DFT results

Q: What does DFT (PBEsol) give for Ni2InSn (space group P4mm, no. 99) (at 4 GPa)?
A: The ρ is 9.390 g/cc, the average nearest-neighbor distance ⟨dNN⟩ is 2.502 Å and the average distance from the Sn site to its 6 nearest neighbors is 2.613 Å.

Q: What does DFT (PBEsol) give for CoAg (space group P-6m2)?
A: The magnetic moment is 0.9 μB per atom.

Task: estimate the DFT-LDA result for NbZrN2 (space group P-6m2).
Answer: enthalpy of formation -1.8 eV atom⁻¹

Task: estimate the DFT (r2SCAN) result for IrPdSi2 (space group Pmn21, no. 31) (+1.5% biaxial strain in the (001) plane).
Answer: cell volume per atom 15 Å³ per atom

Q: What does DFT (PBEsol) give for bcc lithium (started as bcc)?
A: The cell volume per atom is 20 Å³ per atom.
Experimentally, it has a volume of 21.05 Å³/atom (20 K, diffraction).

Q: What does DFT-LDA give for MoB (space group I41/amd) (-2.4% biaxial strain in the (001) plane) (remark: doubtful)?
A: The strain energy is 25.95 meV per atom.

Q: What does r2SCAN+D3(BJ) give for MgSnO2 (space group P4mm, no. 99)?
A: The cell parameter a is 3.815 Å, the unit-cell parameter c is 4.735 Å, the ρ is 4.218 g/cc and the average nearest-neighbor distance ⟨dNN⟩ is 2.035 Å.

Task: estimate the MACE-MPA-0 (machine-learned potential) result for La2NiZnSb4 (space group P-4m2, no. 115).
Answer: cell volume per atom 25 Å³ per atom

Task: estimate the WC result for AuPdSn2 (space group P-3m1, no. 164).
Answer: cell volume per atom 21 Å³ per atom

Q: What does DFT (PBEsol) give for spinel GeFe2O4 (spins ferromagnetic)?
A: The electronic DOS in a window of about ±0.4 eV centered on the Fermi energy is 0.459 states/eV per atom, the spin polarisation in the vicinity of the Fermi level is -98.92 % and the maximum local spin moment is 3.560 Bohr magnetons.
When GeFe2O4 (Fd-3m) is measured, the ordered moment is 4.05 μB (for Fe, 1.8 K, neutron powder diffraction).

Q: What does DFT (PBE) give for PtPdSi (space group P-62m, no. 189) (-1.5% biaxial strain in the (0001) plane, other dimensions held) (remark: without LO-TO splitting)?
A: The ω_max(Γ) is 397 cm⁻¹.

Q: What does DFT-LDA give for lithium niobate (LiNbO3) (space group P4/mbm, no. 127)?
A: The bulk modulus B is 166 GPa.
Measurements on LiNbO3 (R3c) find a bulk modulus of 112 GPa.

Q: What does DFT (PBE) give for Pd4Ni2Si3 (space group Amm2, no. 38)?
A: The electronic DOS in a window of about ±0.2 eV centered on the Fermi energy is 0.229 states/eV per atom.

Task: estimate the PBE0 result for cubic perovskite strontium titanate (at 4 GPa).
Answer: computed smallest valence-to-conduction band gap at the same k-point 4.398 eV
As measured, SrTiO3 (cubic perovskite, Pm-3m) at ambient pressure has a smallest direct gap of 3.75 eV (Γ-Γ).

Q: What does DFT (r2SCAN) give for cubic gallium phosphide (+2% uniaxial strain along [110], other dimensions held)?
A: The min. optical phonon freq. at Γ (imag. as negative) is 349.2 cm⁻¹.

Task: estimate the DFT (PBEsol) result for MgGeSb2 (space group Pna21, no. 33) (+0.5% biaxial strain in the (001) plane).
Answer: orientationally averaged effective hole mass (harmonic average) 0.094 m0, strain energy 0.376 meV per atom and ⟨σ∥⟩ (tension positive) 0.410 GPa

Task: estimate the rev-vdW-DF2 result for Ge4SSe3 (space group Pm, no. 6).
Answer: effective mass of electrons 0.24 m0

Q: What does HSE06@PBE give for rock-salt CaTe (space group Fm-3m)?
A: The computed smallest valence-to-conduction band gap at the same k-point is 3.653 eV.

Task: estimate the SevenNet-l3i5 (machine-learned potential) result for Ru2CoNiSi8 (space group R3m, no. 160) (remark: without LO-TO splitting).
Answer: ω_max(Γ) 416 cm⁻¹

Q: What does DFT-LDA give for Mg2SnGeO6 (space group R3)?
A: The effective mass of electrons is 0.33 m0.

Task: estimate the DFT (r2SCAN) result for tantalum pentoxide (Ta2O5) (space group Pmm2, no. 25) (-3% biaxial strain in the (001) plane, other dimensions held).
Answer: computed smallest valence-to-conduction band gap at the same k-point 3.247 eV
In the lab, unstrained Ta2O5 (Amm2) shows a band gap of 4.0 eV (powder, diffuse reflectance).

Task: estimate the DFT (PBE) result for Zr3HfO8 (space group Amm2, no. 38) (-3% uniaxial strain along [100]).
Answer: orientationally averaged effective hole mass (harmonic average) 1.281 m0, strain energy 7.176 meV per atom and σ_uniaxial (tensile > 0) -6.590 GPa

Q: What does r2SCAN+rVV10 give for Cr2OTeCl2 (space group Pmm2, no. 25)?
A: The electronic DOS in a window of about ±0.2 eV centered on the Fermi energy is 0.491 states/eV per atom, the spin polarisation in the vicinity of the Fermi level is 91.31 % and the maximum local spin moment is 3.724 Bohr magnetons.

Q: What does WC give for chalcopyrite silver gallium sulfide (started as Cc)?
A: The cell volume per atom is 21 Å³ per atom.
In experiments on it, the volume is 21.15 Å³/atom (diffraction).